Computed values

Calculations on AlBNP (P3m1) with DFT-LDA yield a reciprocal of the direction-averaged inverse hole effective mass of 0.404 m_e.
Calculations on WC-type niobium mononitride (P-6m2) (+2% strain applied along the [11-20] axis) with DFT (PBEsol) (remark: doubtful) yield a room-temperature resistivity of 30.4 μΩ cm. Experimentally, unstrained NbN (cubic, Fm-3m) has a resistivity of 58 μΩ cm.
With PET-OMAD-S (machine-learned potential), we obtain for CsCl-type RuSi (Pm-3m) a longitudinal sound speed in the polycrystalline material of 6.784 km/s, an aggregate shear-wave velocity V_S of 3.610 km/s and an elastic Debye temperature θ_D of 520.1 K.
With DFT (r2SCAN), we obtain for AlB2-type titanium diboride (P6/mmm) ((0001) biaxial strain, ε = -1.5%) a bulk resistivity × MFP, c direction of 25.96 10⁻¹⁶ Ω m², a strain energy E_s of 8.600 meV/atom and an average of the two in-plane principal stresses (tension taken as positive) of -11.10 GPa.
With PET-OMAD-S (machine-learned potential), we obtain for tantalum phosphide (P-6m2) an elastic constant C44 of 191.1 GPa, a Poisson's ratio ν_H in the Hill approximation of 0.261, a longitudinal sound speed in the polycrystalline material of 5.532 km/s, an aggregate shear-wave velocity V_S of 3.146 km/s and an elastic Debye temperature θ_D of 418.0 K.
With DFT (PBEsol), we obtain for Cu2Ge (P4/nmm) a bulk elastic modulus of 126 GPa.
With DFT (PBEsol), we obtain for BAlP2 (P-4m2) a lowest q = 0 optical phonon frequency ν_opt (minus sign if imaginary) of 177.2 cm⁻¹, a direction-averaged lattice contribution to the thermal conductivity at 300 K of 88.56 W/mK, a lattice thermal conductivity perpendicular to the c axis at 300 K of 95.63 W/mK, a κ_L,c(300 K) of 74.42 W/mK and a direction-averaged lattice contribution to the thermal conductivity at 300 K with every element isotopically pure of 89.81 W/mK.
Calculations on AlB2-type scandium diboride with DFT (PBEsol) yield an enthalpy of formation of -0.89 eV atom⁻¹. Measurements on it find a formation enthalpy of -307 kJ/mol (298 K, solute-solvent drop calorimetry).
With PET-OMAD-S (machine-learned potential), we obtain for hcp magnesium metal (+4.5% biaxial strain in (10-10), no Poisson relaxation) (remark: without LO-TO splitting) a highest phonon wavenumber at q = 0 (without LO–TO splitting) of 208 cm⁻¹. As measured, unstrained Mg (hcp, P63/mmc) has a highest zone-centre phonon of 7.23 THz (290 K, Γ3+ mode, from force-constant fit to measured phonon data).
With DFT (PBEsol), we obtain for NbVN2 (P-6m2) a bulk resistivity × MFP, c direction of 72.39 10⁻¹⁶ Ω m².
Calculations on MgAl2O4 spinel (Fd-3m) (-4.5% biaxial strain in the (001) plane) with rigid-ion Morse (force field) yield a volume of 9.1 A^3/atom. In experiments on unstrained MgAl2O4 (Fd-3m), the volume is 9.45 Å³/atom (diffraction).
Calculations on dinickel silicide (I4/mmm) (using the Pt2Si cell parameters) with revPBE yield a density of states within about 0.2 eV of the Fermi energy of 0.650 states/eV per atom, an average electron speed at the Fermi level of 4.711 10⁵ m/s and a largest on-site spin moment of 0.000 μ_B.
With DFT (PBEsol), we obtain for PdK2C2 (P-3m1) (+1% strain applied along the [0001] axis) a CBM effective mass of 0.38 m_e.
With DFT (r2SCAN), we obtain for ScGaAl2N4 (P4mm) (+1% uniaxial strain along [001]) a calculated bandgap of 1.17 eV.
With GW (G0W0@PBE), we obtain for rock-salt SrS (Fm-3m) (+1.2% uniaxial strain along [111]) a calculated E_g (direct) of 4.392 eV. Experiment gives unstrained SrS (NaCl structure, Fm-3m) a smallest direct gap of 4.83 eV (2 K, at X).
Calculations on WVSi (F-43m) with PET-OMat-S (machine-learned potential) (remark: without LO-TO splitting) yield a highest phonon wavenumber at q = 0 (without LO–TO splitting) of 252 cm⁻¹.